Computed values

Task: estimate the TM result for C1 Sc4 in #64 (in the Sc$_4$O lattice).
Answer: electronic density of states near the Fermi level (within about 0.2 eV) 1.504 states/eV per atom

Task: estimate the GGA-PBEsol result for Na1 P2 Tl1 Zn2 in #164.
Answer: elastic-constant Debye temperature T$_D$ 270.1 K

Q: What does LDA give for Fe5 Si1 in #12 (spin-polarized, FM)?
A: The ΔE$_f$ is -0.2 eV atom⁻¹.

Task: estimate the GFN1-xTB (tight binding) result for Mo1 Nb1 S6 W1 in #156 (-3% strain applied along the [11-20] axis) (remark: doubtful: it relaxed to a cell whose proportions differ from the given one's by over 8%).
Answer: calculated E$_g$ 0.0 eV

Task: estimate the PET-MAD-S 1.6 (machine-learned potential) result for silver aluminum diselenide (AgAlSe$_2$) in #156.
Answer: volume per atom 21 Å³/atom
As measured, AgAlSe2 (I-42d) has a volume of 23.83 Å³/atom (diffraction).

Q: What does GGA-PBEsol give for Al2 Mo1 Ti3 in #164?
A: The volume per atom is 16 Å³/atom.

Q: What does r2SCAN+D3(BJ) give for C1 Cl1 N1 in #107 (at 6 GPa)?
A: The volume per atom is 17 Å³/atom.
When C1 Cl1 N1 (Pmmn) at ambient pressure is measured, the volume is 21.63 Å³/atom (diffraction).

Q: What does GGA-PBEsol give for Co1 Fe5 Ni1 in #8 (under biaxial strain of -4.5% in the (100) plane, other dimensions fixed)?
A: The electronic density of states near the Fermi level (within about 0.2 eV) is 1.150 states/eV per atom, the spin polarisation in the vicinity of the Fermi level is -23.67 %, the maximum local spin moment is 2.338 μ_B, the strain energy E$_s$ is 73.04 meV/atom and the mean in-plane stress σ$_∥$ (positive = tensile) is -25.37 GPa.

Task: estimate the LDA result for Cl5 Mo1 O1 Rb2 in #107 (under biaxial strain of +2% in the (110) plane) (remark: doubtful: the gap is so narrow that the bands may be inverted).
Answer: directionally averaged hole effective mass (harmonic mean) 2.202 m0

Q: What does HSE12 give for Ba1 Bi1 S3 in #221?
A: The calculated E$_g$ is 0.0 eV.

Task: estimate the PET-MAD-S 1.6 (machine-learned potential) result for Sc2TiCu in P4/mmm (-1% uniaxial strain along [001]).
Answer: strain energy E$_s$ 0.364 meV/atom and σ (uniaxial, tension positive) -0.595 GPa

Task: estimate the r²SCAN result for P1 Sc4 Te4 in #87.
Answer: D$_{calc}$ 4.985 g/cm³, nearest-neighbor distance averaged over all atoms 2.717 Å, unit cell dimension a 9.009 Å, c 5.919 Å and mean bond length between the P site and its 4 nearest neighbours 2.564 Å

Q: What does GGA-PBEsol give for lithium monouranate (Li$_2$UO$_4$) in #65?
A: The lowest zone-center optical phonon frequency (negative if imaginary) is -96.20 1/cm, the average electronic part of the relative permittivity is 3.926 and the directionally averaged long-wavelength refractive index is 1.982.

Q: What does GGA-PBEsol give for Ge3 Nb2 Zr2 in #12?
A: The electronic density of states near the Fermi level (within about 0.2 eV) is 0.436 states/eV per atom.

Q: What does MACE-MPA-0 (machine-learned potential) give for Cd1 N1 Zr2 in #63?
A: The ΔE$_f$ is -1.0 eV atom⁻¹.

Q: What does GGA-PBEsol give for C4 N1 Ti5 in #71?
A: The volume per atom is 10 Å³/atom.